According to HSE06 hybrid DFT, Ac4N2O2BrCl (Cm) has a calculated VBM–CBM gap of 2.66 eV.

According to optB86b-vdW, Ca5NbO6 (C2/m) has a calculated VBM–CBM gap of 0.00 eV.

At the HSE06 hybrid DFT level, GeO2 (Ama2) shows a calculated VBM–CBM gap of 5.75 eV. As measured, GeO2 (rutile, P42/mnm) has a band gap of 4.68 eV (10 K, optical absorption).

According to HSE06 hybrid DFT, tetragonal PdRuSc2 (P4/mmm, tetragonal) has a calculated VBM–CBM gap of 0.00 eV.

At the HSE06 hybrid DFT level, cubic AgCaAs (F-43m, cubic) (lattice fixed to that of CaAgSb) shows a calculated VBM–CBM gap of 0.00 eV.

At the DFT (PBEsol) level, BaCaAg2AsP (C2/m) shows a calculated VBM–CBM gap of 0.00 eV.

At the evGW@r2SCAN level, orthorhombic SnK2BrI3 (Immm, orthorhombic) shows a calculated VBM–CBM gap of 2.04 eV.

At the DFT-LDA level, tetragonal Zn3ZrSc2 (P4/mmm, tetragonal) shows a calculated VBM–CBM gap of 0.00 eV.

According to DFT (PBEsol), ZrTiTa4Mo6 (C2/m) (at 5 GPa) has a calculated VBM–CBM gap of 0.00 eV.

According to DFT-LDA, Ti6WMoC4 (R3m) has a calculated VBM–CBM gap of 0.00 eV.

According to HSE06 hybrid DFT, tetragonal CdCu2GeSe4 ([100] axis strained uniaxially by +1.6%) has a calculated VBM–CBM gap of 0.84 eV. Measurements on unstrained CdCu2GeSe4 (α, stannite type, I-42m) find a band gap of 1.29 eV.

According to evGW0@r2SCAN, tetragonal MgCdSSe (P-4m2, tetragonal) has a calculated VBM–CBM gap of 3.29 eV.

At the SCAN level, CdO (Fm-3m) (+1.2% biaxial strain in the (001) plane) shows a calculated VBM–CBM gap of 0.00 eV. In the lab, unstrained CdO (Fm-3m) shows an optical gap of 2.2 eV.

At the rVV10 level, monoclinic Sn2S3 (C2/m, monoclinic) shows a calculated VBM–CBM gap of 0.00 eV. When Sn2S3 (Pnma) is measured, the band gap is 1.1 eV.

At the GW (G0W0 from HSE06) level, LiGaSeS (I212121) shows a calculated VBM–CBM gap of 4.48 eV.

At the rVV10 level, trigonal S (P3_221, trigonal) ([0001] axis strained uniaxially by +0.75%) (remark: doubtful: it relaxed to a cell whose proportions differ from the given one's by over 8%) shows a calculated VBM–CBM gap of 1.69 eV. In experiments on unstrained S (Fddd), the band gap is 2.65 eV (direct).